Calculated properties

According to r2SCAN meta-GGA, C7 Hf1 Ta4 W2 (No. 160) (under biaxial strain of -0.75% in the (0001) plane) has a DOS within ~0.4 eV of E_F of 0.319 states/eV per atom, a strain-induced change in total energy of 2.302 meV/atom and an average in-plane normal stress (+ tensile, − compressive) of -4.425 GPa.
According to r2SCAN meta-GGA, Hf1 N2 V1 (No. 123) (ISPIN = 1) has a DOS within ~0.4 eV of E_F of 0.728 states/eV per atom and a ΔE with respect to the FM-initialized state of 468.3 meV per V atom.
At the DFT (PBEsol) level, Cu5 Eu1 K1 Pd5 (No. 35) (remark: doubtful) shows a DOS within ~0.4 eV of E_F of 0.741 states/eV per atom and a DOS spin polarization near E_F of 55.24 %.
According to DFT (PBEsol), C3 Ge3 Si5 Sn1 (No. 156) has a DOS within ~0.4 eV of E_F of 0.278 states/eV per atom.
According to PBE+D3(BJ), TiMo2ReS8 (Imm2) has a DOS within ~0.4 eV of E_F of 0.186 states/eV per atom.
At the DFT-LDA level, N7 Nb1 Ti4 Zr2 (No. 166) (6 GPa) shows a DOS within ~0.4 eV of E_F of 0.372 states/eV per atom.
At the r2SCAN meta-GGA level, Pt4S3Se3Te2 (Pm) (+1.6% uniaxial strain along [010], other dimensions held) (remark: doubtful) shows a DOS within ~0.4 eV of E_F of 0.188 states/eV per atom.
According to DFT (PBE), delta-MoN (P63mc) (-3% uniaxial strain along [0001]) has a DOS within ~0.4 eV of E_F of 0.376 states/eV per atom.
At the PBE+D3(BJ) level, Re1 S2 Se2 W1 (No. 156) shows a DOS within ~0.4 eV of E_F of 0.416 states/eV per atom.
At the MS2 level, C2 Mo3 N4 Ti3 (No. 156) shows a DOS within ~0.4 eV of E_F of 0.397 states/eV per atom.
According to DFT (PBE), Nb1 O8 Ti3 (No. 186) (remark: doubtful) has a DOS within ~0.4 eV of E_F of 0.323 states/eV per atom.
According to optB88-vdW, Hf2 Si8 Ti3 Zr3 (No. 25) (6 GPa) has a DOS within ~0.4 eV of E_F of 0.490 states/eV per atom.
At the DFT-LDA level, Sb (P63/mmc) (remark: doubtful) shows a DOS within ~0.4 eV of E_F of 0.480 states/eV per atom.
At the r2SCAN+rVV10 level, Mg7MnAs4 (P-42m) (at 3 GPa) shows a DOS within ~0.4 eV of E_F of 0.394 states/eV per atom, a DOS spin polarization near E_F of -27.77 % and a maximum local spin moment of 3.612 μ_B.
At the DFT (PBE) level, Cs1 O6 Os2 (No. 227) shows a DOS within ~0.4 eV of E_F of 0.626 states/eV per atom.
According to optB88-vdW, C5 Hf2 Si4 (No. 166) has a DOS within ~0.4 eV of E_F of 0.198 states/eV per atom.
At the DFT-LDA level, Co1 Si1 V1 (No. 62) (remark: doubtful: the average over energy may be far from the value at the Fermi level itself, and can even change the other way) shows a DOS within ~0.4 eV of E_F of 0.759 states/eV per atom.
At the TPSS level, TaNbN2 (Imm2) shows a DOS within ~0.4 eV of E_F of 0.082 states/eV per atom.
At the BLYP level, Co8 Nb3 Ta1 (No. 160) shows a DOS within ~0.4 eV of E_F of 1.482 states/eV per atom.
At the TPSS level, As1 B6 N5 (No. 8) shows a DOS within ~0.4 eV of E_F of 0.119 states/eV per atom.
According to WC, VW2MoSi8 (P2/m) (+2% biaxial strain in the (010) plane, other dimensions held) has a DOS within ~0.4 eV of E_F of 0.259 states/eV per atom.
According to SCAN, HfRu2IrO8 (C2/m) has a DOS within ~0.4 eV of E_F of 0.579 states/eV per atom.
At the DFT (PBEsol) level, AgAlTe2O8 (P2/c) shows a DOS within ~0.4 eV of E_F of 0.162 states/eV per atom.
According to revTPSS, Co9 Ta1 Ti1 W1 (No. 156) ([0001] axis strained by +2.4%, remaining dimensions unchanged) has a DOS within ~0.4 eV of E_F of 0.967 states/eV per atom.
At the DFT (PBE) level, C4 Ge3 Si5 (No. 6) (biaxially strained by +2.4% in the (100) plane, cell otherwise fixed) shows a DOS within ~0.4 eV of E_F of 0.180 states/eV per atom and an average in-plane normal stress (+ tensile, − compressive) of 5.437 GPa.
At the DFT-LDA level, Mn1 Pt1 Sb1 (No. 119) (remark: not the ground state) shows a DOS within ~0.4 eV of E_F of 0.536 states/eV per atom and a maximum local spin moment of 3.716 μ_B. Experiment gives Mn1 Pt1 Sb1 (F-43m) an ordered moment of 4.02 μB (for Mn, XMCD sum rules).
According to DFT (PBE), C3 Mo2 V1 (No. 187) (same cell size and shape as TaMo₂C₃) has a DOS within ~0.4 eV of E_F of 0.466 states/eV per atom, a DOS spin polarization near E_F of -9.59 % and a maximum local spin moment of 0.504 μ_B.
According to rVV10, Nb1 S7 Se1 W3 (No. 6) (uniaxial strain ∥ [100]: +2%) has a DOS within ~0.4 eV of E_F of 0.231 states/eV per atom.
At the DFT (PBEsol) level, cobalt aluminide (No. 194) (FM state) shows a DOS within ~0.4 eV of E_F of 0.896 states/eV per atom, a DOS spin polarization near E_F of -26.62 % and a maximum local spin moment of 0.577 μ_B.
At the DFT (PBEsol) level, C3 Hf1 V4 (No. 194) (7.5 GPa) shows a DOS within ~0.4 eV of E_F of 0.650 states/eV per atom.
According to vdW-DF-cx, PbTiCSn (P3m1) has a DOS within ~0.4 eV of E_F of 0.598 states/eV per atom.
At the DFT (PBE) level, In3Ga3N4Sb2 (P3m1) shows a DOS within ~0.4 eV of E_F of 0.247 states/eV per atom.